Calculated properties

PBEsol run on InP (110) surface, 6.2 Å thin film finished: ionization potential = 5.21 eV [lab value: ionisation energy = 5.85 eV ((110) face, photoemission)]
PBE run on rutile GeO2 (001) surface, 5.8 Å thin film finished: ionization potential = 8.16 eV